Computed values

| crystal | space group | experimental value | theory | result |
|---|---|---|---|---|
| Hf2Ni9Ge | P4/mmm | - | r2SCAN | G 97 GPa; modulus of elasticity 250 GPa |
| HfTiMnC | P4/mmm | - | r2SCAN | mass density 8.56 g cm⁻³; cohesion energy 5.99 eV per atom; electronic DOS g(EF) 0.55 per eV per atom |
| Li9Ca2MgOF13 | I4/mmm | - | HSE06 | calculated E_gap 5.87 eV |
| HfS2 | R-3m | HfS2 (hexagonal, P-3m1): density = 6.03 g/cm³ (theoretical density) | r2SCAN+rVV10 | mass density 5.87 g cm⁻³; cohesion energy 6.08 eV per atom |
| CoNi | P-6m2 | - | PBEsol+DMFT at 600 K with a fixed double counting | proportion of states on the magnetic ions at the poorer edge of the DMFT band gap, defined as 0 if the gap is absent or set by a broad band 0.00 % |
| Nb2V5BeSiB4 (100) surface | P4/mcc | - | r2SCAN | surface energy γ 3.09 J m-2 |
| Y2Cu9O12 | P42/mmc | - | r2SCAN+U | net magnetization 0.00 μB per atom |
| In2S3 | Cc | In2S3 (R-3c): volume = 21.83 Å³/atom (diffraction) | r2SCAN+rVV10 | volume per atom 25.9 Å³/atom |